| crystal | space group | measured | theory | cell volume per atom [A^3/atom] |
|---|---|---|---|---|
| Na3BaSr2BiSb2 | Amm2 | - | r2SCAN+rVV10 | 33 |
| Zr₅CoZn₄ intermetallic | P4/mmm, tetragonal | - | r2SCAN | 18 |
| HgPo | Fm3̄m, cubic | volume 30.52 Å³/atom (diffraction) | r2SCAN+rVV10 | 30 |
| thallium strontium manganese bromide TlSrMnBr₅ | C2/c, monoclinic | - | r2SCAN+U+rVV10 | 36 |
| Mg₃PtAu₂Ga₃ intermetallic | P6̄2m, hexagonal | - | r2SCAN | 17 |
| sodium manganese titanium selenide Na₂MnTiSe₄ | P2/m, monoclinic | - | r2SCAN | 22 |
| magnesium palladium platinum boride Mg₂Pd₂Pt₄B | I4/mmm, tetragonal | - | r2SCAN | 15 |
| C₆H₆AgClO₄ | Cmcm, orthorhombic | volume 10.16 Å³/atom (18 K, diffraction) | r2SCAN+rVV10 | 10 |
| La7Y2 | P-31m | - | r2SCAN | 38 |
| TiV₁₄Cr intermetallic | Cmmm, orthorhombic | - | r2SCAN | 14 |
| lithium cerium telluride Li₃CeTe₃ | R3̄, rhombohedral | - | r2SCAN+rVV10 | 29 |
| ruthenium iridium copper boride RuIr₃Cu₂B₃ | Amm2, orthorhombic | - | r2SCAN | 11 |